Computed values

Lu2GeMoO8 (#82) by r²SCAN => atomic volume 11.4 Å³/atom
FeMnLuO4 (#160) by r2SCAN+U+rVV10 => atomic volume 12.4 Å³/atom
LiMn2F6 (Pc) by PBE+U => atomic volume 12.3 Å³/atom
Pt4SbTe7 (#156) by optB86b-vdW => atomic volume 24.9 Å³/atom
matlockite-type GdOCl by PBE => atomic volume 17.8 Å³/atom
KLiMoO4 (P213) by r²SCAN => atomic volume 17.4 Å³/atom
Mn4FeH (I4/mmm) by r²SCAN => atomic volume 11.6 Å³/atom
Tc2TiO6 (#12) by r²SCAN => atomic volume 10.4 Å³/atom
Ga12FeY4 (#229) by r²SCAN => atomic volume 18.4 Å³/atom [lab value: volume = 18.48 Å³/atom (298 K, diffraction)]
V2ThSi2C (#123) by r²SCAN => atomic volume 15.1 Å³/atom
AuRbCl4 (#15) by r²SCAN => atomic volume 29.8 Å³/atom [lab value: volume = 29.33 Å³/atom (diffraction)]
Mn3MgNa4As4 (#111) by PBE => atomic volume 20.9 Å³/atom
Mo2NdCsO8 (#49) by r2SCAN+rVV10 => atomic volume 16.5 Å³/atom
Hf3Cd (R3m) by r²SCAN => atomic volume 22.1 Å³/atom
AlCoF5 (#71) by r2SCAN+U => atomic volume 11.6 Å³/atom
Cu3K2O6 (#12) by r²SCAN => atomic volume 15.2 Å³/atom
CaPt2Al3 (P6/mmm) by PBE => atomic volume 18.2 Å³/atom
Ga5Rh4Ru (#166) by r²SCAN => atomic volume 13.5 Å³/atom
FeNiF5 (#12) by r²SCAN => atomic volume 11.8 Å³/atom
PtZr4Si4 (#38) by r²SCAN => atomic volume 17.2 Å³/atom
Ti5GeSb2 (#140) by r²SCAN => atomic volume 17.5 Å³/atom
AuRh3Mn4 (#139) by r²SCAN => atomic volume 14.3 Å³/atom
RbSbO2F2 (#127) by HSE06 => atomic volume 15.5 Å³/atom
ZnPdZr (#62) by r²SCAN => atomic volume 17.3 Å³/atom
Fe2Co2Sr5O11 (#8) by r2SCAN+U => atomic volume 13.3 Å³/atom
MgB4C2N2 (Cmce) by r²SCAN => atomic volume 9.7 Å³/atom
FeMn4Ge (#141) by r²SCAN => atomic volume 13.3 Å³/atom
PbCl2 (#225) by HSE06 => atomic volume 28.9 Å³/atom [lab value: PbCl2 (Pnma): volume = 25.91 Å³/atom (diffraction)]
Ag4Lu (#87) by PBE => atomic volume 19.2 Å³/atom [lab value: volume = 18.50 Å³/atom (diffraction)]
Mg2NCl (P63/mmc) by r²SCAN => atomic volume 13.9 Å³/atom
Au7La2Sb3 (#155) by r²SCAN => atomic volume 23.2 Å³/atom
HgNa2Te (#225) by r²SCAN => atomic volume 27.5 Å³/atom